r2SCAN+rVV10 run on cubic EuF₂ (#225) (remark: without LO-TO splitting) finished: ω_max(Γ) = 295 1/cm
revPBE run on 1T-PtS2 (P-3m1) (remark: it relaxed far from the starting structure; without LO-TO splitting) finished: ω_max(Γ) = 320 1/cm; vs experiment: PtS2 (P-3m1): highest zone-centre phonon = 343 cm⁻¹ (film, Raman)
vdW-DF-cx run on zinc-blende GaP (F-43m) (remark: without LO-TO splitting) finished: ω_max(Γ) = 354 1/cm; vs experiment: highest zone-centre phonon = 367 cm⁻¹ (zinc blende, Raman spectroscopy)
r2SCAN meta-GGA run on rhombohedral Bi2Te3 (R-3m) (remark: without LO-TO splitting) finished: ω_max(Γ) = 144 1/cm; vs experiment: highest zone-centre phonon = 134 cm⁻¹ (tetradymite, Raman spectroscopy)
LAK run on B1 BaO (remark: without LO-TO splitting) finished: ω_max(Γ) = 107 1/cm; vs experiment: highest zone-centre phonon = 146 cm⁻¹ (infrared TO mode)
LAK run on orthorhombic Sb₂Se₃ (#62) (remark: without LO-TO splitting) finished: ω_max(Γ) = 233 1/cm; vs experiment: highest zone-centre phonon = 213.3 cm⁻¹ (orthorhombic Pbnm, single crystal, Raman spectroscopy)
vdW-DF-cx run on zincochromite (Cr₂ZnO₄) (remark: without LO-TO splitting) finished: ω_max(Γ) = 666 1/cm; vs experiment: highest zone-centre phonon = 688 cm⁻¹ (cubic spinel, single crystal, 300 K, Raman scattering)
rev-vdW-DF2 run on NaCl-type YbS (remark: without LO-TO splitting) finished: ω_max(Γ) = 230 1/cm; vs experiment: zone-centre TO phonon = 199 cm⁻¹ (IR)
BEEF-vdW run on zinc-blende BP (F-43m) (remark: without LO-TO splitting) finished: ω_max(Γ) = 803 1/cm; vs experiment: highest zone-centre phonon = 794 cm⁻¹ (zinc blende, 300 K, Raman scattering)
r2SCAN meta-GGA run on BiAgCs₂Br₆ double perovskite (remark: without LO-TO splitting) finished: ω_max(Γ) = 174 1/cm; vs experiment: highest zone-centre phonon = 177.3 cm⁻¹ (single crystal, multi-wavelength Raman spectroscopy)
MS2 run on monoclinic GaTe (C2/m) (remark: without LO-TO splitting) finished: ω_max(Γ) = 281 1/cm; vs experiment: highest zone-centre phonon = 283.8 cm⁻¹ (monoclinic, angle-resolved polarized Raman)
RPBE run on zinc-blende GaN (F-43m) (remark: without LO-TO splitting) finished: ω_max(Γ) = 503 1/cm; vs experiment: highest zone-centre phonon = 552 cm⁻¹
r2SCAN+D3 run on ilmenite-type TiCoO₃ (remark: without LO-TO splitting) finished: ω_max(Γ) = 685 1/cm; vs experiment: highest zone-centre phonon = 693 cm⁻¹ (ilmenite, single crystal, 300 K, polarized Raman scattering)
r2SCAN+D3 run on pyrophanite (TiMnO₃) (#148) (remark: D3 may have made this false; without LO-TO splitting) finished: ω_max(Γ) = 667 1/cm; vs experiment: highest zone-centre phonon = 684 cm⁻¹ (ilmenite, ceramic, 300 K, Raman spectroscopy)
optB88-vdW run on AlV₂C MAX phase (remark: without LO-TO splitting) finished: ω_max(Γ) = 689 1/cm
revPBE run on Ca(OH)2 (P-3m1) (remark: without LO-TO splitting) finished: ω_max(Γ) = 3743 1/cm; vs experiment: highest zone-centre phonon = 3637 cm⁻¹ (portlandite, powder, FTIR)
vdW-DF3-opt2 run on Td-WTe₂ (remark: without LO-TO splitting) finished: ω_max(Γ) = 231 1/cm
vdW-DF-cx run on chalcopyrite CdSiP₂ (remark: without LO-TO splitting) finished: ω_max(Γ) = 474 1/cm
r2SCAN meta-GGA run on B3 AlP (remark: without LO-TO splitting) finished: ω_max(Γ) = 439 1/cm; vs experiment: zone-centre TO phonon = 440 cm⁻¹ (300 K)
DFT-LDA run on zircon-type ScPO₄ (#141) (remark: without LO-TO splitting) finished: ω_max(Γ) = 1087 1/cm
vdW-DF2 run on RuO2 (P42/mnm) (remark: without LO-TO splitting) finished: ω_max(Γ) = 640 1/cm; vs experiment: highest zone-centre phonon = 716 cm⁻¹ (rutile, single crystal, B2g, highest of Raman-active modes only, Raman scattering)
r2SCAN+D3 run on 3C-SiC (F-43m) (remark: without LO-TO splitting) finished: ω_max(Γ) = 807 1/cm; vs experiment: highest zone-centre phonon = 797.5 cm⁻¹ (3C (zinc blende), 292 K, FTIR reflectance)
vdW-DF-cx run on T′-CuNd₂O₄ (#139) (remark: without LO-TO splitting) finished: ω_max(Γ) = 511 1/cm; vs experiment: highest zone-centre phonon = 511 cm⁻¹ (tetragonal T' structure, single crystal, infrared reflectivity)
revTPSS run on monoclinic Ti₃Na₂O₇ (#11) (remark: without LO-TO splitting) finished: ω_max(Γ) = 884 1/cm
PET-OMat, harmonic, on a structure that the potential relaxed and DFT didn't run on cubic TaKO₃ (remark: without LO-TO splitting) finished: ω_max(Γ) = 509 1/cm; vs experiment: highest zone-centre phonon = 543 cm⁻¹ (powder, 300 K, infrared reflectivity)
DFT (PBE) run on zinc blende MnS (remark: without LO-TO splitting) finished: ω_max(Γ) = 284 1/cm; vs experiment: MnS (rock salt, Fm-3m): highest zone-centre phonon = 185 cm⁻¹ (infrared reflectance)
BEEF-vdW run on tetragonal TbPO₄ (remark: without LO-TO splitting) finished: ω_max(Γ) = 1005 1/cm; vs experiment: highest zone-centre phonon = 1048 cm⁻¹ (295 K, micro-Raman)
HSEsol run on hübnerite (WMnO₄) (remark: without LO-TO splitting) finished: ω_max(Γ) = 907 1/cm; vs experiment: highest zone-centre phonon = 885 cm⁻¹ (Raman and IR spectroscopy)
optB86b-vdW run on orthorhombic Nb₂Bi₂SrO₉ (#36) (remark: without LO-TO splitting) finished: ω_max(Γ) = 863 1/cm
HSEsol run on B1 LiCl (remark: without LO-TO splitting) finished: ω_max(Γ) = 204 1/cm; vs experiment: LiCl (Fm-3m): highest zone-centre phonon = 201 cm⁻¹ (film, far-infrared transmission)
r2SCAN+rVV10 run on spinel Ti₂LiO₄ (remark: without LO-TO splitting) finished: ω_max(Γ) = 641 1/cm; vs experiment: Ti2LiO4 (Fd-3m): highest zone-centre phonon = 625.4 cm⁻¹ (film, 294 K, polarised Raman scattering)
r2SCAN+D4 run on tetragonal WBaO₄ (remark: without LO-TO splitting) finished: ω_max(Γ) = 940 1/cm; vs experiment: highest zone-centre phonon = 926 cm⁻¹ (scheelite, single crystal, 300 K, Raman scattering)